DFT results

ErMn₂Ge₂ (I4/mmm) was studied in r2SCAN meta-GGA, where its density equals 7.91 g/cm³, its energy above competing phases equals -39 meV/atom and its states at Fermi level equals 0.51 per eV per atom.

Ca₃Pd₇B₂ (R3̄m) was studied in r2SCAN meta-GGA, where its formation energy equals -0.66 eV/atom.

Within r2SCAN meta-GGA, NbVB₃ (Cmcm) is found to have a volume of 9.2 Å³/atom.

The (010) surface of C₁₈H₅BO₂NSClF₁₀ (P1̄) was studied in r2SCAN+rVV10, where its surface energy equals 0.10 J/m2.

Within HSE06 hybrid DFT, chalcopyrite CdGeP2 (I-42d) is found to have a computed least direct gap of 1.67 eV. Experimentally, it has a band gap of 1.8 eV (0 K).

AcBi3S6 (P21/m) was studied in r2SCAN+rVV10, where its bulk modulus equals 52 GPa.

Within r2SCAN meta-GGA, the (211) surface of ordered LiSn₀.₅Ge₀.₅S₂ (I4̄2m) is found to have a surface energy of 0.39 J/m2.

Within r2SCAN meta-GGA, Co₁₃Pd₃ (Amm2) is found to have a density of 9.71 g/cm³, an energy above competing phases of 72 meV/atom, a cohesive energy of 4.54 eV/atom and a states at Fermi level of 0.78 per eV per atom.

Within r2SCAN meta-GGA, the (01-12) surface of alpha-GaPO4 (P3121) is found to have an ionization potential of 8.28 eV.

Within rev-vdW-DF2, Bi₈Te₃ (R3̄m) is found to have a formation energy of -0.10 eV/atom.

Th2Ni3P4 (P-4m2) was studied in r2SCAN meta-GGA, where its volume equals 16.2 Å³/atom.

Within r2SCAN meta-GGA, the (121) surface of YScO3 (Pnma) is found to have an ionization potential of 6.41 eV.

iron monostannide (FeSn) (P4/mmm) was studied in r2SCAN meta-GGA, where its formation energy equals 0.46 eV/atom.

K₂NaCl₃ (P3̄m1) was studied in r2SCAN meta-GGA, where its magnetic moment equals 0.00 μB/atom.

Within r2SCAN+rVV10, hexagonal lanthanum oxide (P3̄m1) is found to have a volume of 16.2 Å³/atom. In experiments on La2O3 (Ia-3), the volume is 18.62 Å³/atom (diffraction).

Within the RPA on formation and cohesion (on r2SCAN's orbitals), La₃RuIn (Pm3̄m) (remark: from fcc In) is found to have a formation energy by the RPA of -0.11 eV per atom.